First-principles data

W3Co2Al3 (P-62m) (-1.2% biaxial strain in the (11-20) plane) was studied in HSE06, where its volume equals 14 Å³ per atom.
C16H10HgN4O2 (P-1) was studied in HSE06+D3, where its volume equals 11 Å³ per atom. In experiments on C16H10HgN4O2 (P-1), the volume is 10.44 Å³/atom (85 K, diffraction).
GeCl2F3I (Cmce) (at 0.5 GPa) was studied in HSE06+D3(BJ), where its volume equals 22 Å³ per atom.
Within CHGNet 0.3.0 (machine-learned potential), Ag3Zn6Ga2BO12 (I222) (+1.5% biaxial strain in the (010) plane) is found to have a volume of 12 Å³ per atom.
H8N2ClF (F-43m) was studied in r2SCAN, where its volume equals 8 Å³ per atom.
Within r2SCAN, CdSiP2 (P-4m2) is found to have a volume of 21 Å³ per atom.
Within PBEsol, AgGaS2 (P3m1) (+1.5% uniaxial strain along [11-20]) is found to have a volume of 18 Å³ per atom. Experimentally, unstrained AgGaS2 (I-42d) has a volume of 21.30 Å³/atom (diffraction).
Within MS-PBEl, Fe4AlSi3 (P4/mmm) (-2.4% biaxial strain in the (100) plane) is found to have a volume of 10 Å³ per atom.